Simulation summary

We ran DFT-r2SCAN on barium hydride fluoride in Pnma and found that its volume is 19 Å³ per atom.

When D022 HfGa3 in I4/mmm is calculated with DFT-r2SCAN, the volume is 17 Å³ per atom. When HfGa3 (I4/mmm) is measured, the volume is 17.01 Å³/atom (diffraction).

We ran DFT-r2SCAN on EuTiN2 in Pmmn and found that its volume is 14 Å³ per atom.

We ran r2SCAN+rVV10 on defect chalcopyrite zinc thiogallate and found that its volume is 21 Å³ per atom.

When La4CO4 in R-3m is calculated with DFT-r2SCAN, the volume is 18 Å³ per atom.

When Re3Se4Br in P21/c is calculated with r2SCAN+rVV10, the volume is 25 Å³ per atom. Experimentally, it has a volume of 24.55 Å³/atom (diffraction).

We ran DFT-r2SCAN on aluminum tantalate in I4_1md and found that its volume is 10 Å³ per atom. Experiment gives AlTaO4 (C2/m) a volume of 11.73 Å³/atom (diffraction).

We ran DFT-r2SCAN on LaIrIn in P-62m and found that its volume is 23 Å³ per atom.